Calculated properties

NiGe4As2 (space group Pnma, no. 62)
functional: r²SCAN
ΔHf: 0.08 eV per atom

Al4W2La (space group I4/mmm, no. 139)
functional: r²SCAN
V/N: 17.9 A^3/atom

Os8Hf7Sc (space group I4/mmm, no. 139)
functional: r²SCAN
modulus of rigidity (G): 127 GPa
Young's modulus of elasticity: 321 GPa

Sn2Nb5Ti (space group P-4m2, no. 115)
functional: r²SCAN
net magnetic moment μ: 0.00 μB per atom

AlLu3CaSiO9 (space group P2_1/c, no. 14)
functional: r²SCAN
V/N: 13.0 A^3/atom

ScOF (space group Pmn2_1, no. 31)
functional: r²SCAN
net magnetic moment μ: 0.00 μB per atom

CuGeO3 (space group R-3, no. 148)
functional: Boltzmann equation in r²SCAN+U
remark: without scattering by spins
κ_lat anisotropy ratio (max/min) at 300 K from BTE calculations using r2SCAN with a Hubbard U correction: 1.25
smallest principal value of the lattice thermal conductivity tensor at 300 K from the Boltzmann transport equation with r²SCAN+U: 3.04 W m⁻¹ K⁻¹
r2SCAN+U direction-averaged lattice thermal conductivity κL at 300 K: 3.30 W m⁻¹ K⁻¹

KAsS2 (space group Cc, no. 9)
functional: r²SCAN+rVV10
ΔHf: -0.79 eV per atom

Cu3Ni2Fe3 (space group P4/mmm, no. 123)
functional: r²SCAN
density: 8.66 g/cm³
decomposition energy (negative if stable): 38 meV atom⁻¹
cohesion energy: 4.39 eV per atom
total DOS at the Fermi energy: 0.54 per eV per atom

Nb3As2Te2 (space group P-3m1, no. 164)
functional: PBEsol with the coupling to phonons
γ: 15.73 mJ/(mol K²)

chalcopyrite ZnSiSb2
functional: r²SCANh
net magnetic moment μ: 0.00 μB per atom

NbAlBa2O6 (space group Fm-3m, no. 225)
functional: r²SCAN
density: 6.42 g/cm³
decomposition energy (negative if stable): 10 meV atom⁻¹
cohesion energy: 6.34 eV per atom

K3HoV2O8 (space group P-3m1)
functional: r²SCAN
V/N: 16.2 A^3/atom
lab value: volume 16.03 Å³/atom (293 K, diffraction)

NiWB (space group Pnma, no. 62)
functional: PBEsol
density: 13.82 g/cm³
decomposition energy (negative if stable): 12 meV atom⁻¹
total DOS at the Fermi energy: 0.57 per eV per atom

ordered Ge0.75Si0.25O2 (space group Pmmm, no. 47), temperature: 300
functional: r²SCAN
LTC in the direction of easiest heat flow at 300 K from the phonon Boltzmann equation at the r2SCAN level: 52.54 W m⁻¹ K⁻¹
direction-averaged phonon thermal conductivity of the isotopically pure crystal at 300 K from the Boltzmann transport equation with r2SCAN: 40.38 W m⁻¹ K⁻¹
fractional four-phonon contribution to the inverse lifetime of heat-carrying phonons at 300 K from Boltzmann transport theory at the r2SCAN level: 2.5 %
thermal-conductivity-weighted median phonon mean free path at 300 K from r2SCAN BTE calculations: 59.6 nm
lattice thermal conductivity along the a axis at 300 K from the Boltzmann transport equation with r2SCAN: 33.58 W m⁻¹ K⁻¹
component of the lattice thermal conductivity tensor along b at 300 K (DFT-r2SCAN, BTE): 29.44 W m⁻¹ K⁻¹

FeK2O4 (space group Pnma, no. 62)
functional: r²SCAN+U
density: 2.90 g/cm³
decomposition energy (negative if stable): 73 meV atom⁻¹
lab value: density 2.829 g/cm³

AlFeGe (space group I4mm, no. 107), (110)-oriented surface
functional: r²SCAN
specific surface energy: 0.96 J/m2

CaSe (space group P6_3/mmc, no. 194)
functional: r²SCAN
bulk modulus B0: 51 GPa
lab value: CaSe (Fm-3m): bulk modulus 51 GPa (equation of state)

Ba9Bi4C6H6Te4I5F17 (space group P3, no. 143)
functional: HSE06
theoretical smallest direct gap: 1.74 eV

BiZnAlSe4 (space group P4/nnc)
functional: r²SCAN+rVV10
V/N: 24.8 A^3/atom

α-Be17Ti2
functional: r²SCAN
bulk modulus B0: 131 GPa

NiMgGe (space group P4/nmm, no. 129)
functional: PBEsol
bulk modulus B0: 89 GPa

SnGeTe2 (space group P63mc), (10-17) surface
functional: r²SCAN
remark: may be polar
specific surface energy: 0.30 J/m2

Ba4P6N12S (space group I-43m)
functional: r²SCAN+rVV10
modulus of rigidity (G): 78 GPa
Young's modulus of elasticity: 201 GPa

ThTeSe2 (space group P2_1/m, no. 11), carriers: both
functional: HSE06
me* (HSE06, lightest direction): 0.09 m0
HSE06 electron effective mass along the heaviest direction: 3.18 m0
assured HSE06 electron DOS effective mass: 1.04 m0
HSE06 conduction-band complexity factor: 8.5
assured n-type complexity factor calculated with the HSE06 hybrid functional: 8.5
smallest HSE06-calculated vertical energy difference between the electron band and the next band near the CB edge: 0.18 eV

cubic HfSrO3
functional: r²SCANh
theoretical bandgap energy: 5.23 eV
lab value: band gap 6.1 eV (cubic perovskite)

La2O2Te (space group I4/mmm, no. 139), (102)-oriented surface
functional: r²SCAN
specific surface energy: 0.77 J/m2

In6AsP5 (space group P31m, no. 157), (11-20)-oriented surface
functional: r²SCAN+rVV10
specific surface energy: 0.73 J/m2

Sn8Si4TeSe5S10 (space group P1, no. 1)
functional: HSE06, on the structure from r²SCAN+rVV10
ε∞ (HSE06): 7.55

InHg2CuS4 (space group I-42m, no. 121)
functional: HSE06
ΔHf: -0.44 eV per atom

Ru4Ba11KH24O3F (space group Pm, no. 6)
functional: r²SCAN with the gap of HSE06, with independent particles
film k at 193 nm: 1.24
refractive index n of the film at 193 nm: 2.20

Be5Si2N6 (space group C222, no. 21)
functional: r²SCAN with the gap of HSE06, with independent particles
maximum principal long-wavelength index of refraction: 2.04
effective single-oscillator energy: 11.6 eV